1. Pt3Cu4Sn [C2/m]: PET-OMat-S (machine-learned potential) Voigt–Reuss–Hill shear modulus 47.58 GPa, isotropic Young's modulus in the Voigt–Reuss–Hill (VRH) scheme 130.1 GPa, ν_VRH 0.367, longitudinal wave velocity of the polycrystalline aggregate 4.058 km/s, speed of sound (shear waves, polycrystal) 1.862 km/s, θ_D from the mean sound velocity 256.2 K
2. disodium hexafluoroiridate (Na2IrF6) [P-31m], (0001) biaxial strain, ε = -0.5%: r2SCAN magnetization M 0.11 μB/atom
3. ordered Mg0.2Cd0.8S0.6Te0.4 [R3m], -3% [0001] uniaxial strain: PBEsol volume 27.8 Å3/atom
4. Mn2Pd8Ga [C2/m]: r2SCAN (remark: not the ground state) density of states N(E) averaged over approximately E_F ± 0.4 eV 0.518 states/eV per atom, spin polarisation near the Fermi level -3.00 %, highest spin magnetic moment among all atomic sites 4.007 Bohr magnetons
5. Sn6Pb5Si5 [P3m1], lattice fixed to that of Sn6Ge5Si5: r2SCAN theoretical E_gap 0.00 eV
6. Au6PbBi [Pmm2]: PBEsol lowest zone-center optical phonon frequency (negative if imaginary) 25.17 1/cm
7. carbon diselenide (CSe2) [Pa-3]: rVV10 volume 18.3 Å3/atom
8. Sn2BiNbO6 [R3], +4.5% [11-20] uniaxial strain: HSE06 theoretical E_gap 2.64 eV
9. C18H10Cl2O2S2 [P-1], -1.5% [100] uniaxial strain: HSE06+D3 volume 11.4 Å3/atom [experiment: unstrained C18H10Cl2O2S2 (P-1): volume 11.20 Å³/atom (130 K, diffraction)]
10. Ca3CdZn2N2As2 [Pm]: r2SCAN formation enthalpy -0.78 eV atom⁻¹
11. YCu3B2 [P6/mmm]: HSE06 theoretical E_gap 0.00 eV
12. BaAgPO4 [P-421m]: r2SCAN strong-absorption edge at α = 10 × 10⁴ cm⁻¹ 5.522 eV, power reflection coefficient at 589 nm 7.259 %, refractive index at a wavelength of 589 nm 1.738, Im(ñ) at 589 nm 0.000, refractive index at a wavelength of 193 nm 1.993, Im(ñ) at 193 nm 0.467
13. Hf2Ti2SnS10 [C2/m], (100) biaxial strain, ε = +1.6%: r2SCAN+D3(BJ) hole effective mass (harmonic mean over directions) 0.743 m₀, elastic strain energy 3.055 meV per atom, half-trace of the in-plane stress tensor (compression negative) 1.522 GPa
14. BaCdAsF [P4/nmm], -0.75% [001] uniaxial strain: LDA average electron effective mass 0.23 m₀
15. cadmium monosulfide (CdS) [R3m], under 6 GPa: r2SCANh theoretical minimum vertical band gap 2.392 eV [experiment: CdS (wurtzite, P63mc) at ambient pressure: band gap 2.5 eV]
16. SrCuSe2 [P4/mmm]: PBEsol lowest zone-center optical phonon frequency (negative if imaginary) 12.22 1/cm